First-principles data

According to vdW-DF-C09, L12 NiAu₃ has a density of states within about 0.2 eV of the Fermi level of 0.723 states/eV per atom and an energy relative to the P4/mmm structure of 70.20 meV/atom.
According to PBEsol, Ba1 Ge1 Sn1 Zn2 (I4mm, #107) has a density of states within about 0.2 eV of the Fermi level of 0.250 states/eV per atom, a Drude plasma energy (mean over directions) of 3.462 eV, a Drude plasma energy (in the basal plane) of 3.772 eV, a Drude plasma energy (along c) of 2.736 eV, a resistivity times mean free path, ρλ (mean over directions) of 31.15 10⁻¹⁶ Ω m² and a resistivity times mean free path, ρλ (in the basal plane) of 27.26 10⁻¹⁶ Ω m².
At the HSE06 level, Hf1 In1 S2 (R3̄m, #166) shows a density of states within about 0.2 eV of the Fermi level of 0.327 states/eV per atom and a mean Fermi velocity of 7.205 10⁵ m/s.
According to r2SCAN, trigonal BaSi2 (P-3m1) (-0.8% uniaxial strain along [11-20]) has a density of states within about 0.2 eV of the Fermi level of 0.285 states/eV per atom, a mean Fermi velocity of 5.723 10⁵ m/s, a Drude plasma energy (mean over directions) of 3.371 eV, a resistivity times mean free path, ρλ (mean over directions) of 28.92 10⁻¹⁶ Ω m², an energy relative to the unstrained cell of 0.430 meV/atom and a uniaxial stress, positive in tension of -0.741 GPa.
At the PBEsol level, Pd1 Rh1 Y2 (Fm3̄m, #225) shows a density of states within about 0.2 eV of the Fermi level of 0.522 states/eV per atom, a mean Fermi velocity of 6.483 10⁵ m/s, a Drude plasma energy (mean over directions) of 5.646 eV and a resistivity times mean free path, ρλ (mean over directions) of 10.72 10⁻¹⁶ Ω m².
At the vdW-DF-C09 level, Au1 La1 Sn1 Zn2 (I4mm, #107) (on the lattice of SrAuZn2Sn) shows a density of states within about 0.2 eV of the Fermi level of 0.409 states/eV per atom.
At the SG4 level, Ru1 Si2 Zr1 (R3̄m, #166) shows a density of states within about 0.2 eV of the Fermi level of 0.412 states/eV per atom, a mean Fermi velocity of 4.405 10⁵ m/s, a Drude plasma energy (mean over directions) of 4.256 eV, a Drude plasma energy (in the basal plane) of 4.473 eV, a Drude plasma energy (along c) of 3.786 eV and a resistivity times mean free path, ρλ (mean over directions) of 14.89 10⁻¹⁶ Ω m².
According to PBEsol+SOC, Cu4 In1 Mn1 (F4̄3m, #216) (+3% uniaxial strain along [110]) has a density of states within about 0.2 eV of the Fermi level of 0.344 states/eV per atom, a largest spin moment on one atom of 3.861 μB and a largest orbital moment on one atom, in size of 0.009 μB. In experiments on unstrained Cu4 In1 Mn1 (P63mc), the ordered moment is 4.5 μB (for Mn, at 22 K, by neutron diffraction).
According to HSE06, As1 Co5 (Cmmm, #65) (remark: doubtful: the cell isn't fully relaxed) has a density of states within about 0.2 eV of the Fermi level of 0.377 states/eV per atom, a spin polarisation near the Fermi level of -47.09 % and a largest spin moment on one atom of 2.133 μB.
According to r²SCAN+D3(BJ), Al3 As2 In1 N2 (Cm, #8) has a density of states within about 0.2 eV of the Fermi level of 0.085 states/eV per atom.
According to r2SCAN, Ga1 Hf1 Mo1 Zr1 (P4mm, #99) has a density of states within about 0.2 eV of the Fermi level of 0.565 states/eV per atom, a mean Fermi velocity of 4.357 10⁵ m/s, a Drude plasma energy (mean over directions) of 4.205 eV, a Drude plasma energy (in the basal plane) of 4.589 eV, a Drude plasma energy (along c) of 3.306 eV and a resistivity times mean free path, ρλ (mean over directions) of 13.95 10⁻¹⁶ Ω m².
At the r2SCAN level, Mo2 Ru1 (I4/mmm, #139) (on the lattice of Ta2Ru) shows a density of states within about 0.2 eV of the Fermi level of 1.223 states/eV per atom, a mean Fermi velocity of 4.042 10⁵ m/s, a Drude plasma energy (mean over directions) of 6.504 eV, a Drude plasma energy (in the basal plane) of 6.820 eV, a Drude plasma energy (along c) of 5.819 eV and a resistivity times mean free path, ρλ (mean over directions) of 5.636 10⁻¹⁶ Ω m².